Computed values

crystal	symmetry	case	method	remark	result	observed
zinc-blende HgSe	F-43m	+2.4% biaxial strain in the (111) plane, other dimensions held	MACE-MPA-0 (machine-learned potential)	-	lowest zone-center optical phonon frequency (negative if imaginary) 89.62 cm⁻¹	-
SnSiO4	P321	-	LDA	doubtful: it includes the strain energy of another functional's geometry	formation energy from the elements -2.27 eV per atom	-
cerussite (PbCO3)	-	(001)-plane biaxial strain: -1%	r2SCAN+rVV10	-	orientationally averaged effective hole mass (harmonic average) 1.620 m_e; E_strain 0.738 meV per atom; direction-averaged in-plane stress σ_ip (positive for tension) -0.860 GPa	-
AlGaNAs	P3m1	-	SCAN	-	calculated band-gap energy 0.00 eV	-
Sn2OF2	C2/m	(100)-plane biaxial strain: -0.8%	rev-vdW-DF2	doubtful: the cell may not be fully relaxed	lattice parameter a 9.264 Å; ρ 5.237 g/cm³; mean nearest-neighbor separation 2.137 Å; shortest O–X distance (X in the first shell) 2.078 Å; maximum first-shell bond length around oxygen 2.124 Å; lattice strain Δd/d_0 of the (100) planes 0.580 %	Sn2OF2 (C2/m): a = 9.296, b = 8.076, c = 5.074 Å (diffraction structure determination, on the paper's own axes); unstrained Sn2OF2 (C2/m): density = 5.11 g/cm³ (single crystal, measured density)
SnSi5	C2/m	+1.5% biaxial strain in the (100) plane	PET-MAD-S 1.6 (machine-learned potential)	-	E_strain 4.779 meV per atom; direction-averaged in-plane stress σ_ip (positive for tension) 2.296 GPa	-
ReSn2Ti2Se10	-	two-dimensional structure	r2SCAN	-	E_vac − E_F 5.77 eV	-
CdZnSe2	P3m1	-1% uniaxial strain along [1-100]	PBEsol	-	avg. transverse strain ε_T 0.327 %	-
B-Nb2O5	C2/c	-	PBE	-	calculated band-gap energy 2.55 eV	Nb2O5 (amorphous): band gap = 3.4 eV
InAg3	P-3m1	-	LAK	-	cell volume per atom 21.0 A^3/atom	InAg3 (Pm-3m): volume = 17.79 Å³/atom (diffraction)
MnLu2S4	Fd-3m	uniaxial [110] strain of +1.5%	PBEsol	-	highest spin magnetic moment among all atomic sites 4.225 Bohr magnetons; E_strain 1.077 meV per atom; σ (uniaxial, tension positive) 1.076 GPa	-
Mo4W3	R-3m	-	PET-OMat-S (machine-learned potential)	-	C11 342.1 GPa; C12 191.6 GPa; C13 196.9 GPa; C33 485.7 GPa; C44 16.22 GPa	-